DFT results

Within LDA, 2H-gallium(III) phosphide (+1.5% biaxial strain in the (0001) plane) is found to have a mean electron mass of 0.16 electron masses. As measured, GaP (F-43m) has an electron mass of 0.25 m_e (n-type, cyclotron mass, B along [100], pulsed-field cyclotron resonance).

Zn2HfSnO6 (space group R3) was studied in optB86b-vdW+U, where its mean electron mass equals 0.29 electron masses.

Within PBE+D3, MgZnO2 (space group P3m1) (+1.6% uniaxial strain along [0001], other dimensions held) is found to have a mean electron mass of 0.25 electron masses.

Within rev-vdW-DF2, Sc2Ge2Te5 (space group P-3m1) is found to have a mean electron mass of 0.46 electron masses.

ZrTi3O8 (space group P-4m2) (-3.6% biaxial strain in the (110) plane, other dimensions held) was studied in rev-vdW-DF2, where its mean electron mass equals 0.58 electron masses.

YScTaNbO8 (space group P2) was studied in PBEsol, where its mean electron mass equals 2.13 electron masses.

KLiTa2O6 (space group R3) (-1.2% biaxial strain in the (0001) plane) was studied in rev-vdW-DF2, where its mean electron mass equals 0.76 electron masses.

Ca2CrO2Cl2 (space group I4/mmm) was studied in PBE (remark: not the ground state; doubtful), where its mean electron mass equals 0.66 electron masses.

hexagonal lanthanum(III) oxide (+1.6% biaxial strain in the (0001) plane) was studied in LDA, where its mean electron mass equals 1.27 electron masses.

Within r2SCAN, Si5Ge7 (space group Cm) (remark: doubtful) is found to have a mean electron mass of 0.29 electron masses.

Within PBE, TaNbO5 (space group Pm) (-1% biaxial strain in the (010) plane) (remark: doubtful) is found to have a mean electron mass of 0.48 electron masses.

Within r2SCAN+D3(BJ), rocksalt silver(I) chloride (at 1 GPa) is found to have a mean electron mass of 0.28 electron masses. Experiment gives AgCl (Fm-3m) at ambient pressure an electron mass of 0.43 m_e (polaron).

beta-magnesium dichloride (+1.5% biaxial strain in the (0001) plane) was studied in PBEsol, where its mean electron mass equals 0.37 electron masses.

Within PBE, Y2Sc3Al2InN8 (space group Pmm2) (+5.4% shear strain between [100] and [010]) is found to have a mean electron mass of 0.33 electron masses.

LaLuAl2O6 (space group P-3m1) was studied in LDA, where its mean electron mass equals 0.40 electron masses.

GeSiO4 (space group C2) (+4.5% uniaxial strain along [001], other dimensions held) was studied in PBEsol, where its mean electron mass equals 0.62 electron masses.

Within r2SCAN, Al5InAsSb5 (space group Cm) is found to have a mean electron mass of 0.12 electron masses.

Within PBEsol, YLuO3 (space group R3c) (-1.5% uniaxial strain along [11-20]) is found to have a mean electron mass of 0.44 electron masses.

GeSi4C5 (space group R3m) was studied in LDA, where its mean electron mass equals 0.32 electron masses.

Within LDA, ScGaSi2O7 (space group C2) is found to have a mean electron mass of 0.65 electron masses.

Within LDA, Na3Cl2I (space group P-6m2) is found to have a mean electron mass of 0.36 electron masses.

Within PBE, ScAlBN3 (space group P3m1) is found to have a mean electron mass of 0.85 electron masses.

Within PBE, WZ indium(III) phosphide (+3% uniaxial strain along [0001]) (remark: doubtful: the gap is so narrow that the bands may be inverted) is found to have a mean electron mass of 0.03 electron masses. In the lab, InP (P63mc) shows an electron mass of 0.078 m_e (nanostructure, along c, magneto-photoluminescence up to 29 T).

Within r2SCAN, LaHfNO2 (space group Pmma) is found to have a mean electron mass of 0.56 electron masses.